Computed values

RbFeZnAs2 in I-4m2 by r²SCAN => electron effective mass m* 1.28 m₀
tetragonal CaSc4P4 in I4/mmm by PBEsol, Reuss's bound at 300 K => PBEsol Reuss bulk modulus K_R at room temperature 74.8 GPa
triclinic GaH2Br5 in P1 by r2SCAN+D4 => formation energy -0.6 eV per atom
wurtzite CdTe in P63mc by r2SCAN+rVV10 => calculated minimum direct band gap 1.23 eV; vs expt.: CdTe (P63mc): band gap 1.47 eV (film, UV-Vis absorption)